## Ba2MnO3 in P-1
r²SCAN+U results
largest local moment: 3.84 Bohr magnetons
magnetisation μ0M: 0.00 T
FM stabilisation energy against the most favourable competing order: -88 meV per magnetic atom

## Pr3Ru3I in P-62m
r2SCAN results
remark: 4f moments left out; the magnetic order is undecided
largest local moment: 0.55 Bohr magnetons
magnetisation μ0M: 0.08 T
Fermi-level spin polarization magnitude: 13 %
FM stabilisation energy against the most favourable competing order: 5 meV per magnetic atom

## NbB6 in Pm-3m
PBE results
largest local moment: 1.94 Bohr magnetons
magnetisation μ0M: 0.00 T
Fermi-level spin polarization magnitude: 0.0 %
FM stabilisation energy against the most favourable competing order: -20 meV per magnetic atom

## Ni7Ti2O11 in C2/m
r2SCAN results
remark: the magnetic order is undecided
largest local moment: 1.58 Bohr magnetons
magnetisation μ0M: 0.12 T
FM stabilisation energy against the most favourable competing order: -132 meV per magnetic atom

## Ag2F5 in C2/m
r2SCAN results
largest local moment: 0.34 Bohr magnetons
magnetisation μ0M: 0.00 T
FM stabilisation energy against the most favourable competing order: -22 meV per magnetic atom

## perovskite yttrium manganite
r²SCAN+U results
largest local moment: 3.35 Bohr magnetons
magnetisation μ0M: 0.82 T
FM stabilisation energy against the most favourable competing order: 5 meV per magnetic atom
measured: ordered moment 3.89 μB (for Mn, 1.7 K, neutron powder diffraction); YMnO3 (hexagonal, P63cm): saturation moment per atom 0.04 μB (in a saturating field, average per Mn over oxygen-deficient strained film on Al2O3 with coexisting ferromagnetic and antiferromagnetic regions, SQUID magnetometry)

## KVTcO5 in C2/c
r²SCAN+U results
largest local moment: 1.28 Bohr magnetons
magnetisation μ0M: 0.00 T
FM stabilisation energy against the most favourable competing order: -268 meV per magnetic atom

## CsFeF3 in P6_3/mmc
PBE results
largest local moment: 3.41 Bohr magnetons
magnetisation μ0M: 0.49 T
FM stabilisation energy against the most favourable competing order: 3 meV per magnetic atom
measured: CsFeF3 (6H, P63/mmc): saturation moment per atom 0.28 μB